Computed values

Calculations on LiNbO3-type ZnTiO3 with PBEsol+DMFT yield a largest lasting moment of a d shell in the paramagnet of 0.000 μB and a largest instantaneous moment of a d shell of 1.169 μB.

With PET-OMat-S (machine-learned potential), we obtain for ZrScTi2Ni8In4 in I4/mmm an elastic constant C44 of 71.11 GPa, a Poisson's ratio (Hill average) of 0.341, a longitudinal speed of sound in a polycrystal of 4.982 km/s, a transverse speed of sound in a polycrystal of 2.445 km/s and an elastic Debye temperature of 331.8 K.

With r²SCAN+rVV10, we obtain for ZnBr2 (zinc bromide) in P-3m1 a computed band gap of 3.85 eV.

With AM05, we obtain for davemaoite (CaSiO3) in Pm-3m (at 3 GPa) a volume of 9.1 Å³/atom. Measurements on CaSiO3 (P-1) at ambient pressure find a volume of 12.18 Å³/atom (diffraction).

With DFT (r2SCAN), we obtain for RbCoBiCl6 (rubidium cobalt bismuth chloride) in P312 (ferromagnetic) a net moment of 0.33 μB/atom.

With DFT (r2SCAN), we obtain for Ag4HgGe2S7 in Cc a volume of 22.6 Å³/atom. Experimentally, it has a volume of 22.32 Å³/atom (diffraction).

Calculations on Mg2Zn4Se5Te in Cm with PET-OMAD-S (machine-learned potential) yield a lowest optical phonon at the zone centre (negative if imaginary) of 39.93 cm⁻¹.

Calculations on KBe4As3 (potassium beryllium arsenide) in P4/mmm with PET-OMat-S (machine-learned potential) yield an elastic constant C44 of 19.53 GPa, a Poisson's ratio (Hill average) of 0.229, a longitudinal speed of sound in a polycrystal of 4.909 km/s, a transverse speed of sound in a polycrystal of 2.911 km/s and an elastic Debye temperature of 368.7 K.

Calculations on intermetallic Co5Pd4Ni in P3m1 (uniaxial strain ε = +1% along [1-100]) with DFT-PBEsol (remark: doubtful) yield a density of states within about 0.2 eV of the Fermi level of 1.001 states/eV per atom, a spin polarisation near the Fermi level of -67.93 % and an energy relative to the unstrained cell of 0.996 meV/atom.

Calculations on intermetallic V2MoAl in P4_2/mmc (uniaxial strain ε = -1% along [110]) with rSCAN yield a density of states within about 0.2 eV of the Fermi level of 1.341 states/eV per atom.

With TM, we obtain for intermetallic FeIrPtGa in F-43m a net moment of 0.88 μB/atom.

Calculations on K5AgO2Te in P4/mmm with DFT (r2SCAN) yield a volume of 29.9 Å³/atom.

Calculations on intermetallic Zr3Ir2RhIn3 in P-62m (using the Zr3Ir2RhAl3 cell parameters) with hybrid DFT (HSE06) yield a density of states within about 0.2 eV of the Fermi level of 0.386 states/eV per atom.

Calculations on intermetallic Mg2Y3In in P-3m1 with vdW-DF-cx yield an energy of formation of -0.28 eV/atom.

Calculations on vacancy-ordered double perovskite Cs2HfBr6 in Fm-3m with DFT (r2SCAN) yield a lowest optical phonon at the zone centre (negative if imaginary) of 31.42 cm⁻¹, a mean electronic relative permittivity of 3.139, a long-wavelength refractive index (mean over directions) of 1.772 and a birefringence (extraordinary less ordinary index) of 0.000.

Calculations on Mn5C2 in C2/c with DFT-PBEsol yield a computed band gap of 0.00 eV.

Calculations on Ga2GeO5 in Pnnm (at 5 GPa) with DFT (r2SCAN) yield a volume of 11.9 Å³/atom.

Calculations on 2H-YCuO2 in P63/mmc (-1.2% biaxial strain in the (10-10) plane) with DFT-PBEsol (remark: doubtful) yield a hole mass (harmonic mean over directions) of 1.562 m_e.

With DFT-PBEsol, we obtain for Fe2Pd7 in Fmmm (spins alternating (010) planes) a volume of 14.0 Å³/atom.

With DFT (r2SCAN), we obtain for intermetallic Pt5Ga3 in Pbam (uniaxial strain ε = -3% along [001]) a volume of 14.9 Å³/atom. Experiment gives unstrained Pt5Ga3 (Cmmm) a volume of 14.74 Å³/atom (diffraction).

Calculations on Ba4SiGe3 in Cm with SevenNet-l3i5 (machine-learned potential) yield an energy of formation of -0.58 eV/atom.

Calculations on LaTlInAsSe4 in P2/m with DFT (r2SCAN) yield a volume of 29.0 Å³/atom.

Calculations on CaH2 (calcium hydride) in Fm-3m (-0.5% (001) biaxial strain) with mBEEF yield a computed smallest direct gap of 3.688 eV.

Calculations on Bi2SO6 in Cmce with DFT (r2SCAN) yield a hole mass (harmonic mean over directions) of 1.225 m_e and a median energy of the optical transitions of 6.579 eV.

With DFT-PBEsol, we obtain for intermetallic TiCrIrZn in F-43m (uniaxial strain ε = -1% along [001]) a volume of 13.7 Å³/atom.

Calculations on L10 FePt in P4/mmm (at 4 GPa) with DFT-PBEsol yield a lattice constant a of 2.669 Å, a lattice constant c of 3.699 Å, a density of 15.81 g/cm³, a mean distance to the nearest neighbour of 2.642 Å, a shortest distance from Fe to its first shell of neighbours of 2.642 Å and a longest distance from Fe to its first shell of neighbours of 2.669 Å. When FePt (CuAu type (L1_0), P4/mmm) at ambient pressure is measured, a = 2.719, c = 3.722 Å (primitive tetragonal cell, c/a = 1.369). When FePt (tetraferroplatinum, tetragonal, P4/mmm) at ambient pressure is measured, the density is 15.16 g/cm³.

With PET-MAD-S 1.6 (machine-learned potential), we obtain for Au3Cu7 in C2/m a lowest optical phonon at the zone centre (negative if imaginary) of 64.36 cm⁻¹.

Calculations on intermetallic Co2PtAl4 in Imm2 with BLYP (remark: doubtful: it includes the strain energy of another functional's geometry) yield an energy of formation of -0.41 eV/atom.

With hybrid DFT (HSE06), we obtain for Rb2TeCl4Br2 in I4/mmm a computed band gap of 2.98 eV.

Calculations on güggenite (MgCu2O3) ([001], [010] shear strain component = +2.25%) with MGGAC yield a density of states within about 0.4 eV of the Fermi level of 0.352 states/eV per atom.

Calculations on C6Cl2N4S2 in P21/c with rVV10 yield a volume of 15.1 Å³/atom. Experiment gives it a volume of 15.53 Å³/atom (293 K, diffraction).

Calculations on wurtzite ZnSe (uniaxial strain ε = +1.5% along [11-20]) with DFT (LDA) yield a mean electron mass of 0.09 m_e. Experimentally, unstrained ZnSe (cubic, F-43m) has an electron mass of 0.17 m_e.